Calculated properties

| compound | space group | case | method | remark | result | experiment |
|---|---|---|---|---|---|---|
| SnGe₂ | C2/m | +2% biaxial strain in the (001) plane | GGA-PBEsol | - | average DOS within approximately ±0.2 eV of the Fermi level 0.064 states/eV per atom; strain-induced change in total energy 6.613 meV atom⁻¹; direction-averaged in-plane stress σip (positive for tension) 2.001 GPa | - |
| Mn (elemental manganese) | Fm-3m | - | GGA-PBEsol | - | atomic volume 10 A^3/atom | Mn (I-43m): volume 12.21 Å³/atom (298 K, diffraction) |
| ordered Sn₀.₅Ge₀.₅S | Pmn2₁ | - | TPSS | - | electron effective mass m* 0.37 m_0 | - |
| La₂YLuO₆ | P3m1 | - | revPBE | doubtful: it includes the strain energy of another functional's geometry | heat of formation -3.3 eV per atom | - |
| WS₂ (tungsten(IV) sulfide) | P6₃/mmc | -1% uniaxial strain along [11-20] | DFT-LDA | without LO-TO splitting | maximum zone-center phonon frequency (no LO-TO splitting) 445 cm⁻¹ | unstrained WS2 (P63/mmc): highest zone-centre phonon 438.3 cm⁻¹ (powder, 300 K, infrared reflectance) |
| TaV₃N₄ | R-3m | at 1.5 GPa | optB88-vdW | - | average DOS within approximately ±0.2 eV of the Fermi level 0.777 states/eV per atom | - |
| Na₂TeO₃ (sodium tellurate(IV)) | Pma2 | +1.5% uniaxial strain along [100] | GGA-PBEsol | - | length of lattice vector a 10.75 Å; lattice parameter b 4.802 Å; unit cell dimension c 3.695 Å; D_calc 3.856 g/cm^3; average nearest-neighbor distance 2.044 Å; shortest Na nearest-neighbour distance 2.316 Å | - |
| Hf₂Zr₃TaN₆ | P3m1 | -4.5% biaxial strain in the (0001) plane, other dimensions held | SevenNet-l3i5 (machine-learned potential) | - | strain-induced change in total energy 104.4 meV atom⁻¹; direction-averaged in-plane stress σip (positive for tension) -34.91 GPa | - |
| Hf2CN | Cm | - | SevenNet-l3i5 (machine-learned potential) | - | heat of formation -1.5 eV per atom | - |
| B2 YAu | Pm-3m | - | CHGNet 0.3.0 (machine-learned potential) | - | atomic volume 24 A^3/atom | volume 22.54 Å³/atom (diffraction) |
| hcp cobalt metal | P6₃/mmc | - | GGA-PBEsol | - | D_calc 9.483 g/cm^3; average nearest-neighbor distance 2.435 Å; length of lattice vector a 2.452 Å; unit cell dimension c 3.962 Å; mean Co-site bond distance (CN = 12) 2.444 Å | density 8.9 g/cm³ (α, hexagonal), a = 2.507, c = 4.069 Å (α, hP2, 298 K) |
| 2H-aluminum monophosphide | - | - | rev-vdW-DF2 | - | elastic stiffness c13 39.76 GPa; elastic stiffness c33 174.7 GPa; elastic stiffness c44 37.97 GPa; ν (Hill average) 0.264; Vickers hardness HV from an empirical formula 7.046 GPa; longitudinal wave speed cL in a polycrystal 7.933 km/s | AlP (F-43m): microindentation hardness 5.5 GPa |
| ordered Ba₀.₅Ca₀.₅NbO₃ | P4/mmm | +2.25% uniaxial strain along [100] | PET-MAD-S 1.6 (machine-learned potential) | - | atomic volume 13 A^3/atom | - |
| MoVN₂ | P4/mmm | - | AM05 | doubtful | net spin moment 0.0 μB per atom | - |
| Li₂SrGeS₄ | I-42m | +0.8% biaxial strain in the (001) plane | PBE+D3 | - | reciprocal of the direction-averaged inverse hole effective mass 0.786 m_0; strain-induced change in total energy 0.688 meV atom⁻¹; direction-averaged in-plane stress σip (positive for tension) 0.656 GPa | - |
| Heusler LiAg₂Sn | - | - | GGA-PBE | - | heat of formation -0.2 eV per atom | - |
| AgInPBr | P2/m | - | PET-OMAD-S (machine-learned potential) | - | lowest ω_opt(Γ) (< 0 if imaginary) 15.89 cm⁻¹ | - |
| PbSi₅C₂Ge₄ | Pm | - | GFN1-xTB (tight binding) | - | lowest ω_opt(Γ) (< 0 if imaginary) 40.74 cm⁻¹ | - |
| ZnIn₂Se₄ (zinc indium selenide) | Aem2 | - | GGA-PBEsol | - | total-energy difference E − E(ordered I-4) 9.229 meV atom⁻¹ | - |
| CoAg | P3m1 | spins ferromagnetic | GGA-PBEsol | - | average DOS within approximately ±0.2 eV of the Fermi level 0.589 states/eV per atom; mean Fermi speed 4.689 10⁵ m/s; spin polarization P close to the Fermi level -48.43 %; maximum local spin moment 1.689 μB | - |
| CsCl-type cobalt monoaluminide | - | - | GGA-PBE | - | average DOS within approximately ±0.2 eV of the Fermi level 0.385 states/eV per atom; mean Fermi speed 3.370 10⁵ m/s | - |
| MgCd3Te4 | Cm | - | GGA-PBEsol | - | shortest Cd nearest-neighbour distance 2.799 Å; longest center-to-vertex distance in the Cd coordination polyhedron 2.806 Å | - |
| monoclinic zirconium(IV) oxide | P2₁/c | -1% uniaxial strain along [010] | GGA-PBEsol | - | strain-induced change in total energy 0.862 meV atom⁻¹; tension-positive uniaxial stress -2.280 GPa | - |
| Cs₂RbBr₃ | I4/mmm | - | GGA-PBE | - | lowest ω_opt(Γ) (< 0 if imaginary) 22.94 cm⁻¹; relative permittivity εr (electronic contribution, averaged over directions) 2.490 | - |
| LiNO₃ (lithium nitrate) | R-3c | - | GGA-PBE | - | atomic volume 10 A^3/atom | - |
| Mg₆MnZnO₈ | P4/mmm | - | PBE+U | - | net spin moment 0.3 μB per atom | - |
| Zr₂FeSe₂S₂ | Cm | +0.5% biaxial strain in the (001) plane | DFT-LDA | - | maximum local spin moment 2.421 μB | - |
| L12 Pt₃In | Pm-3m | - | GGA-PBE | - | atomic volume 17 A^3/atom | volume 15.86 Å³/atom (diffraction) |
| ZnTi₂P₂Cl₂ | Cm | - | PET-OMat-S (machine-learned potential) | - | Voigt–Reuss–Hill shear modulus 17.90 GPa; VRH Young's modulus 46.72 GPa; ν (Hill average) 0.305; longitudinal wave speed cL in a polycrystal 4.312 km/s; transverse sound velocity vt of the polycrystalline aggregate 2.284 km/s; elastic Debye temperature θD 278.5 K | - |
| TaN (tantalum(III) nitride) | P6₃/mmc | on the lattice of ZrN | r2SCAN meta-GGA | - | average DOS within approximately ±0.2 eV of the Fermi level 0.240 states/eV per atom | - |
| ordered Sc₀.₆₂₅Al₀.₃₇₅N | R-3m | at 8 GPa | r2SCAN meta-GGA | - | calculated band gap 0.7 eV | - |
| HfNbTi₂O₈ | Cmm2 | at 5 GPa | optB88-vdW | - | net spin moment 0.1 μB per atom | - |